Calculated properties

1. InAl4P5 (R3m), -0.5% biaxial strain in the (0001) plane: PET-OMAD-S (machine-learned potential) volume 21 Å³ per atom
2. YZnPO (R3̄m): r²SCAN volume 16 Å³ per atom
3. K₂BaSrI₆ (R3): GGA-PBEsol volume 48 Å³ per atom
4. Ta₂AgPdAl₂ (C2/m): r2SCAN+rVV10 volume 16 Å³ per atom
5. Ga₄AlAsP₄ (R3m): GGA-PBEsol volume 21 Å³ per atom
6. Lu₃SeS₂ (P3̄m1): r²SCAN volume 20 Å³ per atom
7. YSi2 (P6/mmm): PET-MAD-S 1.6 (machine-learned potential) volume 19 Å³ per atom [lab value: volume 17.53 Å³/atom (diffraction)]
8. TaNiCu2 (P4mm): r2SCAN-L volume 13 Å³ per atom
9. Zn₂STe (P3m1): GAM volume 26 Å³ per atom
10. MgCdZnO₃ (P2₁/m): r²SCAN volume 11 Å³ per atom
11. Sn₂Cu (I4/mcm): HSE volume 21 Å³ per atom
12. SrAu₃Ga₂ (P6/mmm): GGA-PBEsol volume 20 Å³ per atom
13. MgZrRuCu (P4mm): PET-OMat-S (machine-learned potential) volume 17 Å³ per atom
14. CdGaAsS (R3m), +2% (0001) biaxial strain: PET-OMAD-S+D3(BJ) (machine-learned potential) volume 24 Å³ per atom
15. NiCu3Al4 (P4/mmm): r2SCAN+rVV10 volume 12 Å³ per atom
16. SrAuCuSi₂ (I4̄m2), uniaxial strain ∥ [001]: +1.6%: MS0 volume 18 Å³ per atom